First-principles data

With N12, we obtain for Sn5Ge4Si3 (space group Cm, #8) a calculated VBM–CBM gap of 0.00 eV. With r2SCAN-L, we obtain for In4C3 (space group R-3m) a ΔE_f of 0.83 eV atom⁻¹. Calculations on TiNbNi intermetallic (space group I4mm, #107) with SevenNet-0 (machine-learned potential) yield a compression modulus of 164 GPa. With PBEsol+DMFT, we obtain for HfW4VN6 (hafnium tungsten vanadium nitride) (space group P3m1, #156) (on the lattice of HfTi4VN6) a largest screened d-shell local moment in the paramagnetic phase of 0.493 Bohr magnetons, a largest unscreened (instantaneous) d-shell local moment of 1.797 Bohr magnetons and a quasiparticle mass enhancement 1/Z of 1.211. As measured, unstrained ZnS (2H, P63mc) has a band gap of 3.91 eV (2 K, gap at Gamma). Calculations on 2H-ZnS (+2.25% uniaxial strain along [1-100]) with PBEsol+D3(BJ) yield a calculated minimum direct band gap of 1.985 eV. With PET-MAD-S 1.6 (machine-learned potential), we obtain for PbAg2SiS2Se2 (space group C2, #5) a ΔE_f of -0.49 eV atom⁻¹. With r²SCAN, we obtain for In2S2Te (space group Immm, #71) a calculated density of 5.111 g/cm3, a mean distance to the closest neighbouring atom of 2.662 Å, an a-axis lattice constant of 3.919 Å, a b of 5.394 Å, a unit-cell edge length c of 12.95 Å and an average nearest-neighbor distance at the 6-coordinate In site of 2.756 Å. With r2SCAN+SOC, we obtain for β-Mo2ZrO8 (+1% uniaxial strain along [100]) a calculated VBM–CBM gap of 3.32 eV. With HSE06, we obtain for TaHfInC (tantalum hafnium indium carbide) (space group P-6m2, #187) (remark: without LO-TO splitting) a highest-frequency Γ mode without LO–TO splitting of 649 cm^-1. Calculations on ScB3N4 (space group P-43m) with GGA-PBEsol yield a calculated density of 3.578 g/cm3, a mean distance to the closest neighbouring atom of 1.689 Å, an a-axis lattice constant of 3.956 Å and an average nearest-neighbor distance at the 4-coordinate Sc site of 1.923 Å. With GGA-PBEsol, we obtain for NbMoAl intermetallic (space group Imma, #74) a ρ(300 K) of 45.3 μΩ cm. With r²SCAN, we obtain for ZrAgIn intermetallic (space group P63/mmc, #194) a calculated density of 8.505 g/cm3, a mean distance to the closest neighbouring atom of 2.873 Å, an a-axis lattice constant of 4.757 Å, a unit-cell edge length c of 6.255 Å and an average nearest-neighbor distance at the 7-coordinate Ag site of 2.974 Å. Calculations on Ca3Sc2O6 (calcium scandium oxide) (space group I4/mmm, #139) with HSE06 yield a ΔE_f of -3.18 eV atom⁻¹. With r2SCAN+rVV10, we obtain for PdCu2Al3 intermetallic (space group P4/mmm, #123) a calculated VBM–CBM gap of 0.00 eV. With MACE-MPA-0 (machine-learned potential), we obtain for Ti5Ni3 intermetallic (space group P4/mmm, #123) (remark: without LO-TO splitting) a highest-frequency Γ mode without LO–TO splitting of 288 cm^-1. With HSE06, we obtain for LaAgCdAs2 (space group P3m1) (on the lattice of LaAgCdP2) a calculated minimum direct band gap of 1.225 eV. With GFN1-xTB (tight binding), we obtain for PbSiGe6 (space group I-4, #82) (+3% biaxial strain in the (001) plane) a lowest zone-centre optic mode frequency (negative when imaginary) of 53.62 cm^-1. With SevenNet-l3i5 (machine-learned potential), we obtain for MgCdCu2O4 (magnesium cadmium copper oxide) (space group R3m, #160) a V/N of 13.1 Å³ per atom. With r²SCAN, we obtain for BaSnN2 (barium tin nitride) (space group I-42d, #122) an average electron effective mass of 0.32 m0. With MACE-MPA-0 (machine-learned potential), we obtain for CdTlAsCl6 (space group P312, #149) a Hill-averaged shear modulus G_H of 5.53 GPa, an E_VRH of 14.81 GPa, a single-crystal elastic constant C11 of 31.02 GPa, a single-crystal elastic constant C12 of 15.75 GPa, a single-crystal elastic constant C13 of 10.10 GPa and a single-crystal elastic constant C33 of 15.63 GPa. With SevenNet-l3i5 (machine-learned potential), we obtain for Ti2Pd3 intermetallic (space group C2/m, #12) (remark: without LO-TO splitting) a highest-frequency Γ mode without LO–TO splitting of 186 cm^-1. With LDA+U, we obtain for Cs2CuPbF6 (cesium copper lead fluoride) (space group Fm-3m, #225) (on the lattice of Cs2AgPbF6) a net magnetic moment μ of 0.10 μ_B/atom. Calculations on Cd2OSe (space group I-42d, #122) with PBE0 yield a V/N of 21.6 Å³ per atom. Calculations on Ti4C2SiSn (space group P-6m2, #187) with GGA-PBEsol yield a density of states N(E) averaged over approximately E_F ± 0.2 eV of 0.400 states/eV per atom, a Hill-averaged shear modulus G_H of 115.7 GPa, an E_VRH of 280.2 GPa, a single-crystal elastic constant C11 of 303.7 GPa, a single-crystal elastic constant C12 of 77.91 GPa and a single-crystal elastic constant C13 of 96.67 GPa. Calculations on Nb4Mo3Pt (space group Pmmm) (+4.5% biaxial strain in the (001) plane, other dimensions held) with HSE06 (remark: without LO-TO splitting) yield a highest-frequency Γ mode without LO–TO splitting of 233 cm^-1. Calculations on Ni4InGe3 (nickel indium germanide) (space group Im-3m, #229) with r²SCAN yield a calculated density of 8.868 g/cm3, a mean distance to the closest neighbouring atom of 2.584 Å, an a-axis lattice constant of 5.968 Å and an average nearest-neighbor distance at the 8-coordinate In site of 2.584 Å. Calculations on GaInBP3 (space group Cm, #8) with r²SCAN yield a lowest zone-centre optic mode frequency (negative when imaginary) of 85.70 cm^-1, an isotropic average of the lattice thermal conductivity tensor at 300 K of 26.18 W m-1 K-1 and a lattice thermal conductivity (κ_xx + κ_yy + κ_zz)/3 at 300 K with one isotope per element of 26.69 W m-1 K-1. With GGA-PBEsol, we obtain for MoRu2Si (space group P4/mmm) an orientation-averaged ρλ product of 7.886 10⁻¹⁶ Ω m², a product of resistivity and electron mean free path in the ab plane of 6.420 10⁻¹⁶ Ω m², a c-axis resistivity–mean free path product of 14.52 10⁻¹⁶ Ω m², a Hill-averaged Poisson ratio of 0.286, an aggregate compressional wave velocity V_P of 6.971 km/s and a polycrystalline transverse sound velocity of 3.819 km/s. With GGA-PBEsol, we obtain for MgAl2Se3S (space group Cm) (remark: doubtful) an orientationally averaged effective hole mass (harmonic average) of 0.797 m0. Experiment gives MnGa2S4 (C2/c) a volume of 20.77 Å³/atom (diffraction). Calculations on MnGa2S4 (space group P-3m1) with r2SCAN+rVV10 (remark: not the ground state) yield a V/N of 20.6 Å³ per atom. With r²SCAN, we obtain for SnSi6C (space group Pm, #6) (-1.5% biaxial strain in the (100) plane) a calculated VBM–CBM gap of 0.00 eV. Calculations on Hg3Cd2STe4 (space group Cm, #8) with N12 yield a compression modulus of 40 GPa.